Simulation summary

According to DFT (r2SCAN), TlMgCl3 [Pm-3m] has an average volume per atom of 24.6 Å3/atom.

At the DFT-PBE level, Li2MnSiO4 [Pmn21] shows an average volume per atom of 10.8 Å3/atom. When Li2MnSiO4 (Pmn21) is measured, the volume is 10.52 Å³/atom (295 K, diffraction).

According to r²SCAN+D4, Se6N2H6 [P-1] has an average volume per atom of 18.2 Å3/atom.

According to r²SCAN+U, PbO [P4/nmm] has an average volume per atom of 21.2 Å3/atom. In the lab, it shows a volume of 19.68 Å³/atom (77 K, diffraction).